| crystal | symmetry | system | lab value | theory | remark | result |
|---|---|---|---|---|---|---|
| Ru6AlSi | P4/mmm, #123 | - | - | r²SCAN | - | density of states within about 0.2 eV of the Fermi level 1.557 states/eV per atom |
| CaCoGeSi2 | I4mm, #107 | - | - | PET-OMat-S (machine-learned potential) | - | bulk modulus 92 GPa |
| CrNi4 | I4/m, #87 | - | - | r2SCAN+rVV10 | - | formation energy 0.09 eV per atom |
| Cs2CoS2F | P-3m1, #164 | +1.5% uniaxial deformation along [0001] | - | r²SCAN | - | mean transverse strain -0.311 % |
| MnIr5 | Cmmm, #65 | - | - | DFT-LDA | - | theoretical band gap 0.00 eV |
| MgSiO3 | R3c | - | MgSiO3 (enstatite, Pbca): thermal conductivity = 4.34 W/(m K) (293 K) | r²SCAN | - | lowest optical phonon at the zone centre (negative if imaginary) 288.7 cm⁻¹; mean lattice thermal conductivity at 300 K 21.26 W/(m K); lattice thermal conductivity across the c axis at 300 K 21.48 W/(m K); lattice thermal conductivity along the c axis at 300 K 20.83 W/(m K); mean lattice thermal conductivity at 300 K with a single isotope of each element 21.60 W/(m K) |
| SrCuGa | P4/nmm | - | - | HSE | - | volume 24.2 Å³ per atom |
| half-Heusler ErPtBi | - | ε_biax = +1% in the (001) plane | - | HSEsol | - | theoretical band gap 0.00 eV |
| Pd4InGaAl4 | C2/m | at 9 GPa | - | HSE | - | density of states within about 0.2 eV of the Fermi level 0.205 states/eV per atom |
| MgCdSe2 | P-4m2, #115 | ε_biax = -1.2% in the (001) plane | - | GGA-PBEsol | - | volume 27.0 Å³ per atom |
| zinc indium selenide | P-42m, #111 | - | ZnIn2Se4 (I-4): volume = 26.60 Å³/atom (diffraction) | r²SCAN | - | volume 27.4 Å³ per atom |
| KGdPo2 | P63/mmc, #194 | - | - | r²SCAN | - | hole mass (harmonic mean over directions) 0.304 m_e; shear modulus (Hill average) 15.43 GPa; Young's modulus (Hill average) 38.61 GPa; elastic constant C11 48.27 GPa; elastic constant C12 16.77 GPa; elastic constant C13 15.16 GPa |
| In2BiSbTe4 | P2/m, #10 | - | - | GGA-PBEsol | without LO-TO splitting | highest zone-center phonon 117 cm⁻¹ |
| HfSi2GeO8 | Cmm2, #35 | - | - | HSE06+BSE | - | refractive index at 589 nm with excitons 1.962 |
| BaCaH2N2 | I41md, #109 | - | - | DFT-LDA | doubtful: it includes the strain energy of another functional's geometry | formation energy -0.86 eV per atom |
| Ta6W4CuRh | I4/mmm, #139 | - | - | GGA-PBEsol | - | formation energy -0.10 eV per atom |
| NaNCO | R3m, #160 | P = 10 GPa | - | HSE06@PBE | - | theoretical smallest direct gap 6.391 eV |
| InSbSeTe2 | C2/m, #12 | with the lattice vectors of BiSbSeTe2 | - | HLE17 | - | theoretical smallest direct gap 0.496 eV |
| cadmium sulphide | P42/mnm, #136 | -1.2% uniaxial deformation along [110] | unstrained CdS (F-43m): volume = 24.81 Å³/atom (diffraction) | r²SCAN | - | volume 26.5 Å³ per atom |
| SnSi5C6 | Pmm2, #25 | - | - | r2SCAN+rVV10 | - | hole mass (harmonic mean over directions) 0.587 m_e |
| BeCdZn2Se4 | Pmm2, #25 | - | - | GGA-PBEsol | - | static dielectric constant 10.2 |
| Au2Al | P-62m, #189 | - | - | r2SCAN-L | - | volume 16.9 Å³ per atom |
| Hf2TiZr6Ag3 | Cmmm, #65 | +3% biaxial (001) strain at constant perpendicular cell length | - | WC | - | theoretical band gap 0.00 eV |
| Ti2GeN | R-3m, #166 | - | - | DFT-LDA | - | lowest optical phonon at the zone centre (negative if imaginary) 124.8 cm⁻¹ |